First-principles data

HSE06 gives the (110) facet of Ta3Nb4Mn (#123) (6.8-Å-thick slab) (remark: doubtful: the cells may be in different spin or electronic states, so their differences needn't come from the stated change) a total magnetic moment per atom of 0.3 μB/atom.
r2SCAN gives Hf3RhCo2 (P4/mmm) a total magnetic moment per atom of 0.4 μB/atom.
r2SCAN predicts that Pd2Ni3 (#166) has a total magnetic moment per atom of 0.6 μB/atom.
N12-SX predicts that Ba2NiB2O6 (#12) has a total magnetic moment per atom of 0.2 μB/atom.
r2SCAN predicts that Ce2Pd2Cd (#127) has a total magnetic moment per atom of 0.4 μB/atom.
PBEsol gives Mn12Ge2SnSi (Fm-3) a total magnetic moment per atom of 0.6 μB/atom.
HSE06 predicts that a (11-20) surface slab of IrCo2Ni (ca. 8 Å thick, outermost cobalt exchanged for ruthenium) has a total magnetic moment per atom of 1.4 μB/atom.
PBEsol gives the (100) facet of Y2Cr2CSi2 (#12) (8.5-Å-thick slab) a total magnetic moment per atom of 0.4 μB/atom.
r2SCAN gives the (10-10) facet of Mg2Co3Ga (#194) (4.2-Å-thick slab) a total magnetic moment per atom of 0.7 μB/atom.
PBEsol gives Na2MnH6 (Fm-3m) a total magnetic moment per atom of 0.3 μB/atom.
HSEsol gives a (001) surface slab of silver nickelate (AgNiO2) (slab thickness of about 7 Å, indexed in the ordered cell, Ag atoms nearest the surface replaced with Cu) a total magnetic moment per atom of 0.2 μB/atom.
LDA predicts that the (0001) facet of Pd3Ni (#194) (4.4-Å-thick slab) has a total magnetic moment per atom of 0.5 μB/atom.
r2SCAN predicts that the (11-20) surface of VS (P-6m2) (6.2 Å film) (remark: doubtful) has a total magnetic moment per atom of 0.4 μB/atom.
PBEsol predicts that Mo2Ru3Co (Cm) has a total magnetic moment per atom of 0.0 μB/atom.
r2SCAN gives the (100) surface of UIrSi3 (I4mm) (8.2 Å film) (remark: doubtful: the cell isn't fully relaxed) a total magnetic moment per atom of 0.5 μB/atom.
r2SCAN gives Co2AgCu (I4/mmm) a total magnetic moment per atom of 0.9 μB/atom.
rev-vdW-DF2 predicts that CrSb3Se4S4 (#12) has a total magnetic moment per atom of 0.1 μB/atom.
r2SCAN predicts that TiCo2Sn (#123) has a total magnetic moment per atom of 0.5 μB/atom. In the lab, TiCo2Sn (Fm-3m) shows a saturation moment per atom of 0.49 μB.
vdW-DF predicts that the (10-10) facet of Ba3FeSb2O6 (#164) (15.0-Å-thick slab) (remark: not the ground state) has a total magnetic moment per atom of 0.3 μB/atom.
PBEsol predicts that the (110) facet of Fe8Ni (#139) (11.9-Å-thick slab) has a total magnetic moment per atom of 2.3 μB/atom.
r2SCAN gives a (101) surface slab of Fe2Co2Pd (slab thickness of about 11 Å, indexed in the ordered cell, Co atoms nearest the surface replaced with Mn) a total magnetic moment per atom of 2.2 μB/atom.
r2SCAN predicts that the (110) facet of CrMn2Ga (#123) (8.0-Å-thick slab) (remark: doubtful) has a total magnetic moment per atom of 2.0 μB/atom.
HSE06 gives the (100) facet of VPd5Au2 (#139) (5.9-Å-thick slab) a total magnetic moment per atom of 0.2 μB/atom.
r2SCAN gives the (010) facet of Ti2Cu3Al (#65) (12.7-Å-thick slab) a total magnetic moment per atom of 0.3 μB/atom.
optPBE-vdW gives the (100) surface of FePdNi4 (C2/m) (15.1 Å film) a total magnetic moment per atom of 0.9 μB/atom.
PBEsol predicts that IrAu5 (#2) has a total magnetic moment per atom of 0.0 μB/atom.
WC predicts that Ag4Cu2Ni3 (Cm) has a total magnetic moment per atom of 0.1 μB/atom.
HSE06 gives a sheet of FeNb2S6 (C2/m) (2 layers) (remark: doubtful: the cells may be in different spin or electronic states, so their differences needn't come from the stated change) a total magnetic moment per atom of 0.2 μB/atom.
HSE06 predicts that the (100) facet of Na2Fe2OSe2 (#139) (10.0-Å-thick slab) has a total magnetic moment per atom of 1.1 μB/atom.
WC predicts that vanadyl molybdate (VMoO5) (#85) (remark: doubtful) has a total magnetic moment per atom of 0.1 μB/atom.
vdW-DF-C09 gives NaLiMnIBr3 (#1) a total magnetic moment per atom of 0.7 μB/atom.
PBEsol predicts that Ti5Co3Al2 (P4/mmm) (remark: doubtful: it relaxed to a cell whose proportions differ from the given one's by over 8%) has a total magnetic moment per atom of 0.1 μB/atom.